At the RS-DDH level, the neutral selenium self-interstitial (Se(i)) in triclinic ZnInGaSe3Te [P1] (35-atom cell) shows a calculated maximum gap around the Fermi energy of 1.906 eV and a calculated energy of the lowest unoccupied state relative to the highest occupied state of 1.906 eV. According to r²SCAN, a neutral magnesium vacancy (VMg) in tetragonal MgWPd6 [P4/mmm] (32-atom cell) has an average outward displacement of the defect's nearest neighbors of -0.014 Å and a maximum host-atom displacement of 0.026 Å. According to PET-OMAD-S (machine-learned potential), orthorhombic ZrTiWSi2 [Cmmm] has a transverse sound velocity vt of the polycrystalline aggregate of 3.603 km/s and an elastic Debye temperature θD of 476.7 K. At the r²SCAN level, an yttrium-on-zirconium substitution (YZr) (14-fold site) in tetragonal Zr3Pt5 [P4/mmm] (1 in 12) shows a lattice parameter a of 3.507 Å, a lattice parameter c of 11.67 Å, a ⟨d⟩ from the doped site to its 14 NNs of 3.129 Å and a volume change per atom of 0.853 %. According to PBEsol+DMFT, a platinum-on-palladium substitution (PtPd) in trigonal palladium ditelluride (PdTe2) [P-3m1] (1 in 9) has a highest long-lived on-site d-electron moment in the paramagnetic (PM) phase of 0.017 μ_B and a largest instantaneous d-shell moment m_inst of 0.811 μ_B. At the GGA-PBEsol level, orthorhombic In2Te [Cmcm] shows a lattice parameter a of 4.305 Å, a b-axis lattice constant of 7.487 Å, a lattice parameter c of 11.26 Å, a mass per unit volume of 6.541 g/cm^3, a mean NN distance of 3.110 Å and an avg. distance from In to its 6 NNs of 3.121 Å. Measurements on In2Te (phase not stated) find a density of 6.47 g/cm³. At the r2SCAN+D3(BJ) level, orthorhombic copper indium disulfide (CuInS2) [Pna21] shows an average electron effective mass of 0.09 m₀. As measured, CuInS2 (I-42d) has an electron mass of 0.16 m_e. According to MACE-MPA-0 (machine-learned potential), monoclinic rubidium hexaiodostannate(IV) (Rb2SnI6) [P21/c] has an average volume per atom of 46.4 Å³/atom. Experiment gives Rb2SnI6 (Fm-3m) a volume of 43.36 Å³/atom (diffraction). At the r²SCAN level, the (110) surface of Cd2OSe [I-42d] (7.9 Å film) shows a calculated smallest direct gap of 1.153 eV. At the HSE level, Ni substituting for Al in YScPt4Al2 [P-6m2] (1 in 8) (remark: doubtful) shows a substitution energy E_sub of 2.18 eV. At the PET-MAD-S 1.6 (machine-learned potential) level, hexagonal Ti2W2AlC3 [P63mc] shows a Voigt–Reuss–Hill shear modulus of 127.2 GPa, a VRH-averaged elastic modulus E of 314.6 GPa, a C11 of 347.8 GPa, a C12 of 109.4 GPa, a C13 of 135.2 GPa and a C33 of 337.0 GPa. According to GGA-PBEsol, the hexagonal ZrCoC(10-10) surface [P-62m] (15.4 Å film) has a mean density of states in a window of roughly ±0.2 eV centred on EF of 0.647 states/eV per atom, a spin polarization near EF of 11.78 % and a highest spin moment of any atom of 0.568 μ_B.